DFT results

According to DFT (PBEsol), fluorite-type RuO2 has a volume of 9 Å³ per atom. In experiments on RuO2 (P42/mnm), the volume is 10.45 Å³/atom (diffraction). At the SevenNet-l3i5 (machine-learned potential) level, ZnGaAlO4 (Imma) (+2.4% (001) biaxial strain) shows a volume of 10 Å³ per atom. At the DFT (r2SCAN) level, In2AlP2Sb (I-4m2) shows a volume of 27 Å³ per atom. At the DFT (PBEsol) level, Fe2PtNi9 (Cmmm) shows a volume of 11 Å³ per atom. According to PET-OMAD-S (machine-learned potential), ordered NiSi0.25Ge0.75 (Pm) (P = 3 GPa) has a volume of 13 Å³ per atom. At the DFT (PBEsol) level, ordered In0.5Ga0.5Sb (P3m1) shows a volume of 31 Å³ per atom. According to EAM (force field), CoPt2Ni (Cmmm) has a volume of 13 Å³ per atom. According to DFT (PBE), FeAuB8 (C2/m) (remark: doubtful) has a volume of 8 Å³ per atom.